Simulation summary

In the lab, BiI3 (R-3) shows a volume of 42.23 Å³/atom (diffraction). At the rev-vdW-DF2 level, rhombohedral BiI3 (R-3, no. 148) shows an average volume per atom of 42.9 Å^3/atom.
At the LAK level, orthorhombic GaLiS2 (Pna21, no. 33) shows an E_f of -1.25 eV/atom.
In the lab, CaAl2 (Fd-3m) shows a Young's modulus of 85.5 GPa (nanoindentation) and a C11 of 97 GPa. At the BLYP level, C15 CaAl2 (Fd-3m) shows an aggregate shear modulus of 32.3 GPa, a tensile modulus (isotropic) of 79.3 GPa, a Poisson's ratio (polycrystalline average) of 0.228, a C11 of 93.1 GPa, a C12 of 26.2 GPa and a C13 of 26.2 GPa.
In experiments on Al2Cu (I4/mcm), the bulk modulus is 113.4 GPa (4.2 K, ultrasonic pulse-echo). At the PBE+D3 level, θ-Al2Cu shows a bulk modulus B of 112 GPa.
When O13V6 (C2/m) is measured, the formation enthalpy is -1062 kcal/mol (298 K). According to r²SCAN+D4, monoclinic O13V6 (C2/m, no. 12) has an E_f of -2.63 eV/atom.
In the lab, AlP (F-43m) shows a zone-centre TO phonon of 54.6 meV (300 K). At the r²SCAN+D4 level, zincblende AlP (F-43m, no. 216) (remark: without LO-TO splitting) shows a highest-frequency Γ mode without LO–TO splitting of 444 cm-1.
Experimentally, B4C (R-3m) has a band gap of 2.09 eV (optical measurements). At the HSE06+D3 level, monoclinic B4C (Cm, no. 8) shows a theoretical band gap E_g of 3.79 eV.
Experiment gives SrSe (Fm-3m) a = 6.246 Å (rock salt). At the rev-vdW-DF2 level, rock-salt SrSe (Fm-3m) shows an a of 6.244 Å.
As measured, FeLaO3 (Pnma) has an ordered moment of 4.6 μB (orthorhombic perovskite, for Fe). According to r²SCAN, orthorhombic FeLaO3 (Pnma, no. 62) has a spin magnetic moment of Fe of 3.79 μB.
At the SCAN level, cubic IrNb3 (Pm-3n, no. 223) shows a net magnetization of 0.00 Bohr magnetons per atom.
Experiment gives NaO5V2 (Pmmn) a volume of 12.12 Å³/atom (diffraction). According to r²SCAN+rVV10, α′-NaO5V2 has an average volume per atom of 11.8 Å^3/atom.
As measured, NbSi2 (P6222) has a formation enthalpy of -138 kJ/mol (298 K). At the PET-OMat (a learned potential that was trained on PBE), at its own relaxed structure and not DFT's level, hexagonal NbSi2 shows an E_f of -0.54 eV/atom.
As measured, CdSiO3 (P21/c) has a band gap of 5.1 eV (powder, 10 K, synchrotron UV-VUV luminescence excitation edge). At the revTPSS level, CdSiO3 (P21/c) shows a theoretical E_g^dir of 2.79 eV.
According to LAK, C15 HfZn2 (Fd-3m, no. 227) has a spin magnetic moment of Hf of 0.65 μB.
At the HSE06+D3 level, Ca4GdO(BO3)3 (Cm) shows a C33 of 173 GPa, a C44 of 29.4 GPa and a C66 of 54.9 GPa.
According to PBE+U, alpha-MoO3 (Pnma, no. 62) (remark: it relaxed far from the starting structure; the highest of several in any direction) has a longitudinal optical phonon frequency at the Γ point of 1025 cm-1.
In the lab, H2MgO2 (P-3m1) shows a C33 of 46.3 GPa (brucite, trigonal, single crystal, 300 K, Brillouin scattering) and a C44 of 21.7 GPa (brucite, trigonal, single crystal, 300 K, Brillouin scattering). At the r²SCAN+D3 level, brucite H2MgO2 shows a C33 of 81.4 GPa, a C44 of 32.1 GPa and a C66 of 64.2 GPa.
At the PBE0 level, WAl4 (Cm) shows a net magnetization of 0.03 Bohr magnetons per atom.
At the LDA level, triclinic Al4B14Ba6O33 (P-1, no. 2) shows an E_f of -3.06 eV/atom.
According to PBE0, inverse spinel CoGa2O4 (Imma, no. 74) has an E_f of -1.86 eV/atom.
Measurements on NaO10Te4Y (P42/nbc) find a = 8.934, c = 13.485 Å (298 K, diffraction). At the GGA-PBE level, tetragonal NaO10Te4Y (P42/nbc, no. 133) shows an a of 9.121 Å and a lattice constant c of 13.632 Å.
In the lab, YTiO3 (Pnma) shows a highest zone-centre phonon of 650 cm⁻¹ (single crystal, 80 K, polarized Raman scattering). At the HSE level, perovskite YTiO3 (Pnma) (remark: without LO-TO splitting) shows a highest-frequency Γ mode without LO–TO splitting of 675 cm-1.
In the lab, GaS8V4 (F-43m) shows a band gap of 0.26 eV (cubic lacunar spinel, single crystal, 300 K, infrared reflectivity). According to r²SCANh, cubic GaS8V4 (F-43m, no. 216) has a theoretical band gap E_g of 0.92 eV.
Experimentally, B2W (P63/mmc) has a = 2.985, c = 13.878 Å (W2B5 type, arc-melted, X-ray powder diffraction). At the B3LYP level, hP12-B2W (P63/mmc, no. 194) shows an a of 3.027 Å and a lattice constant c of 14.040 Å.
As measured, CdF2 (Fm-3m) has a shear modulus of 33.01 GPa (fluorite, 295 K, Hill average of single-crystal constants, ultrasonic pulse), a Poisson's ratio of 0.36 (fluorite, 295 K, Hill average of single-crystal constants, ultrasonic pulse), a C11 of 184 GPa (cubic) and a C12 of 68 GPa (fluorite, single crystal, 300 K, ultrasonic). According to PBE0, cubic CdF2 has an aggregate shear modulus of 31.5 GPa, a tensile modulus (isotropic) of 85.8 GPa, a Poisson's ratio (polycrystalline average) of 0.364, a C11 of 183 GPa, a C12 of 65.9 GPa and a C13 of 65.9 GPa.
At the LAK level, monoclinic Bi2CdS4 (C2/m, no. 12) shows an average volume per atom of 26.9 Å^3/atom.
Experimentally, TbPO4 (I41/amd) has a formation enthalpy of -1969 kJ/mol, or -3.401 eV/atom (powder, 298.15 K, oxide-melt solution calorimetry). According to revPBE+D3, TbPO4 (I41/amd) has an E_f of -2.99 eV/atom.
As measured, CuO4S (Pnma) has a = 8.409, b = 6.709, c = 4.833 Å (crystal structure refinement, on the paper's own axes). At the GGA-PBEsol level, orthorhombic CuO4S (Pnma, no. 62) shows an a of 8.351 Å, a lattice parameter b of 6.659 Å and a lattice constant c of 4.923 Å.
As measured, RhSi (P21/c) has a volume of 13.04 Å³/atom (diffraction). According to GGA-PBEsol, monoclinic RhSi (P21/c, no. 14) has an average volume per atom of 13.0 Å^3/atom.
Measurements on Ba2InSmTe5 (Cmc21) find a volume of 35.76 Å³/atom (153 K, diffraction). At the LDA level, orthorhombic Ba2InSmTe5 (Cmc21, no. 36) shows an average volume per atom of 34.1 Å^3/atom.
As measured, BaF2 (Fm-3m) has a formation enthalpy of -1207.1 kJ/mol (298 K). According to r²SCAN0, fluorite-type BaF2 has an E_f of -4.28 eV/atom.
According to PBE0, orthorhombic Ba2InSbSe5 (Cmc21, no. 36) has an E_f of -1.35 eV/atom.